Simulation summary

formula  symmetry  case  measured  method  remark  net magnetization [μ_B/atom]
SrCaScReO6  F-43m, cubic  1 + 1 superlattice  -  WC  doubtful  0.06
NaCuIn2I8  P3m1, trigonal  1 + 1 superlattice  -  LDA  -  0.00
MgVP2  P63/mmc, hexagonal  -  -  r²SCAN  -  0.21
YNiCo  Imma  -  -  GGA-PBE  -  0.29
VS2  -  sheet, two layers, parallel, S over V  -  LDA  -  0.00
CoPtNi4Cu2  P3m1  1 + 1 superlattice  -  GGA-PBEsol  -  0.50
TiGaAl2As4  P-4m2  -  -  GGA-PBE  -  0.12
CoO2  -  sheet, two layers, parallel, O over O  -  LDA+U  -  0.33
MoVSe4  P-6m2  -  -  LDA (VWN)  -  0.08
FeCoB2  Pmn21, orthorhombic  -  -  LDA  -  0.27
FeMo  P4/mmm, tetragonal  3 + 3 superlattice  -  GGA-PBE  -  1.03
VTe2  -  sheet, two layers, parallel, Te over a deeper Te  -  LDA  -  0.00
Ni  Fm-3m  -  saturation moment per atom = 0.6 μB (fcc)  GGA-PBEsol  -  0.61
SrCo2As2  I4/mmm, tetragonal  -  -  GGA-PBE  -  0.21
MnCrRhCo  P4/nmm, tetragonal  1 + 1 superlattice  -  GGA-PBE  -  1.74
iron diantimonide  Pnnm, orthorhombic  -  -  GGA-PBE  -  0.31
ferrous bromide  -  sheet  -  GGA-PBEsol  -  1.33
Fe2Co3Ni3  P-4m2  -  -  r²SCAN+rVV10  -  1.63
FeRuCo3Ni3  P-4m2, tetragonal  1 + 1 superlattice  -  GGA-PBEsol  -  1.30
PdCo4  C2/m  -  -  r²SCAN  -  1.55
FeNi2  P-6m2, hexagonal  -  FeNi2 (alloy, Fm-3m): saturation moment per atom = 1.444 μB (2 K, SQUID)  r²SCAN  -  1.37
Cd2MnNiO4  P3m1  1 + 1 superlattice  -  optB88-vdW  not the ground state  0.84
Fe4MnPtPd2  Pmmm  2 + 2 superlattice  -  GGA-PBEsol  doubtful  1.71
MnPtPdNi  Pmmm, orthorhombic  -  -  vdW-DF2  -  1.17